Simulation summary

## dhcp Al [P63/mmc]
DFT (PBEsol) results
min. optical phonon freq. at Γ (imag. as negative): 84.63 cm-1

## ordered PbS0.875Se0.125 [Fmm2, no. 42]
DFT-LDA results
remark: doubtful: it includes the strain energy of another functional's geometry
ΔE_f: -0.6 eV per atom

## Rb5AgTe3 [P-62m, no. 189]
DFT (PBEsol) results
CBM effective mass: 0.24 m_0

## GeTiO4 [Cmmm, no. 65], keeping the GeSiO4 lattice
DFT (PBEsol) results
total (electronic + ionic) dielectric constant: 27

## GaAlAsSb [R3m, no. 160]
DFT (PBEsol) results
V/N: 26 Å^3/atom

## tungsten trisulphide (WS3) [P-42_1m, no. 113]
HSEsol results
calculated energy band gap: 1.8 eV

## Y2Mn2AlB2 [C2/c, no. 15]
DFT (PBE) results
magnetic moment per atom: 0.0 μB/atom

## SnPtS4, sheet, on the lattice of SnPtSe4
WC results
ionization potential (IP): 6.3 eV

## MoReS4, two-dimensional structure
r2SCAN meta-GGA results
D(E) averaged from about 0.2 eV below to about 0.2 eV above E_F: 0.457 states/eV per atom

## Sc4AlBN6 [P3m1], on the lattice of Ga4AlBN6
DFT (PBEsol) results
remark: doubtful
CBM effective mass: 1.54 m_0

## W2CoNi [P4/mmm]
revPBE results
remark: not the ground state
magnetic moment per atom: 0.2 μB/atom

## In4O4SSe [Pmmm, no. 47], (001) in-plane biaxial strain of -1%
PET-MAD-S 1.6 (machine-learned potential) results
V/N: 17 Å^3/atom

## TaMo5 [P2/m, no. 10], uniaxial [010] strain of +1.5%
EAM (force field) results
V/N: 16 Å^3/atom

## In2Cu [Fm-3m, no. 225], uniaxial [001] strain of -0.8%
DFT (PBEsol) results
remark: without LO-TO splitting
highest phonon wavenumber at q = 0 (without LO–TO splitting): 161 cm-1

## Zr2VCN2 [P-3m1, no. 164]
DFT (PBEsol) results
remark: doubtful
D(E) averaged from about 0.2 eV below to about 0.2 eV above E_F: 0.458 states/eV per atom

## sulphur (S) [P3_121, no. 152]
PET-OMat-S (machine-learned potential) results
min. optical phonon freq. at Γ (imag. as negative): 29.63 cm-1

## MnNbP2 [P-3m1]
DFT (PBE) results
V/N: 14 Å^3/atom

## Cs2Li3MnO4 [Ibam, no. 72]
PBE+U results
magnetic moment per atom: 0.0 μB/atom

## CdZnSn2O6 [R3, no. 146]
SevenNet-0 (machine-learned potential) results
ΔE_f: -1.5 eV per atom

## Ti3CN2 [P-3m1, no. 164], ε_biax = +1.5% in the (0001) plane, all other strains zero
DFT (PBE) results
D(E) averaged from about 0.2 eV below to about 0.2 eV above E_F: 0.408 states/eV per atom
energy relative to the unstrained structure: 8.696 meV per atom
avg. in-plane stress (+ = tension): 9.219 GPa

## NiAs-type titanium monotelluride
rVV10 results
D(E) averaged from about 0.2 eV below to about 0.2 eV above E_F: 0.685 states/eV per atom
Fermi-surface average of v_F: 2.375 10⁵ m/s

## HgCdSnSe2S2 [C2, no. 5]
GLLB-SC results
calculated energy band gap: 1.8 eV

## orthorhombic TaNi3, uniaxial [001] strain of +1%
DFT (PBE) results
lattice parameter along the a axis: 4.236 angstrom
b lattice parameter: 5.100 angstrom
unit cell dimension c: 4.598 angstrom
ρ: 11.94 g/cm3
average nearest-neighbor distance ⟨d_NN⟩: 2.544 angstrom
shortest Ta–neighbor distance in the first coordination shell: 2.554 angstrom
expt.: TaNi3 (Pmmn): a = 4.24, b = 5.1, c = 4.52 Å (diffraction, on the paper's own axes)

## PtCdPb [F-43m, no. 216]
SCAN results
calculated energy band gap: 0.0 eV

## In2GaAlSb4 [P-4m2, no. 115], uniaxial [001] strain of +2%
r2SCAN meta-GGA results
average strain perpendicular to the loading direction: -0.637 %

## monoclinic hafnia [P2_1/c, no. 14], (001) in-plane biaxial strain of +0.75%
DFT (PBE) results
remark: doubtful
energy relative to the unstrained structure: 1.503 meV per atom

## TiGeSi [Fdd2, no. 43]
r2SCAN meta-GGA results
lattice parameter along the a axis: 4.906 angstrom
b lattice parameter: 8.644 angstrom
unit cell dimension c: 8.432 angstrom
ρ: 5.519 g/cm3
average nearest-neighbor distance ⟨d_NN⟩: 2.577 angstrom

## InAl2P3 [P3m1, no. 156], uniaxial [1-100] strain of +2%
DFT-LDA results
energy relative to the unstrained structure: 3.039 meV per atom
uniaxial stress (tension positive): 2.242 GPa

## Mn3Co2O5 [R-3m]
DFT (PBE) results
lattice parameter along the a axis: 3.116 angstrom
unit cell dimension c: 36.13 angstrom
ρ: 5.946 g/cm3
average nearest-neighbor distance ⟨d_NN⟩: 2.152 angstrom
shortest Mn–neighbor distance in the first coordination shell: 2.128 angstrom
longest Mn–neighbour distance in the first coordination sphere: 2.225 angstrom

## NiCuAl2 [P4/mmm, no. 123], ε_biax = +3.6% in the (001) plane, all other strains zero
DFT (PBEsol) results
min. optical phonon freq. at Γ (imag. as negative): 130.1 cm-1

## HSnPSe3, two-dimensional structure
DFT-LDA results
ionization potential (IP): 5.5 eV

## Li2FeSi2O6 [C2/c, no. 15]
r2SCAN meta-GGA results
magnetic moment per atom: 0.4 μB/atom